Computed values

[GGA-PBE] trigonal Ag₃Sb (P3̄m1): density of states within about 0.2 eV of the Fermi level = 0.310 states/eV per atom
[LDA] hexagonal SnRbAs (P6₃mc): formation energy = -0.40 eV/atom
[GGA-PBEsol] zinc-blende GaAs (F-43m), -1.5% biaxial strain in the (111) plane: hole mass (harmonic mean over directions) = 0.081 m_e, shear modulus (Hill average) = 43.84 GPa, Young's modulus (Hill average) = 110.7 GPa, energy relative to the unstrained cell = 5.838 meV/atom, mean in-plane stress, positive in tension = -2.586 GPa; vs lab value: unstrained GaAs (F-43m): hole mass 0.48 m_e (density-of-states), shear modulus 46.6 GPa, Young's modulus 116 GPa
[GW (G0W0@PBE)] CuAu-ordered InGaP2 (P-4m2), -1% biaxial strain in the (001) plane: theoretical band gap = 1.67 eV; vs lab value: unstrained Ga0.5In0.5P (alloy, F-43m): band gap 1.98 eV